First-principles data

Within PET-MAD-S 1.6 (machine-learned potential), ScVSi2 (Pmc21) is found to have a volume of 15.3 Å³/atom.
monoclinic MgSnSi2O6 (C2/c, #15) was studied in SevenNet-0 (machine-learned potential), where its volume equals 13.8 Å³/atom.
Within SCAN, LaPb3 (Pm-3m) is found to have a volume of 29.7 Å³/atom. When it is measured, the volume is 29.52 Å³/atom (diffraction).
Within DFT (LDA), orthorhombic ordered Ba0.5Sr0.5TiO3 (Pmm2, #25) (at 6 GPa) is found to have a volume of 11.5 Å³/atom.
tetragonal CuNiCo (I4mm, #107) ([110] axis strained uniaxially by -1%) was studied in DFT-PBEsol, where its volume equals 10.7 Å³/atom.
Within rev-vdW-DF2, orthorhombic Al2B2N3P (Pmm2, #25) is found to have a volume of 12.5 Å³/atom.
Within DFT-PBE, cubic OsMnTi2 (Fm-3m, #225) (at 3 GPa) is found to have a volume of 13.9 Å³/atom.
Within DFT (LDA), trigonal WMoReSe9 (P3m1, #156) is found to have a volume of 28.3 Å³/atom.
Within MEAM (force field), tetragonal CuCo2 (I4/mcm, #140) (at 12 GPa) is found to have a volume of 11.8 Å³/atom.
Within DFT-r2SCAN, Ag2AlInTe4 (I-4) (+0.8% biaxial strain in the (001) plane) is found to have a volume of 32.5 Å³/atom.
Within r²SCAN+rVV10, infinite-layer CuSrO2 is found to have a volume of 13.1 Å³/atom.
orthorhombic ScIn5N6 (Pmm2, #25) was studied in GFN1-xTB (tight binding), where its volume equals 14.5 Å³/atom.
Within DFT-PBEsol, hexagonal WSi2 (P6_222, #180) (+1.5% isotropic strain within the (10-10) plane) is found to have a volume of 13.7 Å³/atom. In the lab, unstrained WSi2 (I4/mmm) shows a volume of 13.48 Å³/atom (diffraction).
Within PBE+D3(BJ), SnCuO2 (P4/nmm) is found to have a volume of 14.4 Å³/atom.
trigonal NbW3S5Se3 (P3m1, #156) was studied in r²SCAN+D3(BJ), where its volume equals 19.2 Å³/atom.
Within PBEsol+D3(BJ), B2 CsCl is found to have a volume of 31.7 Å³/atom. In the lab, it shows a volume of 34.84 Å³/atom (diffraction).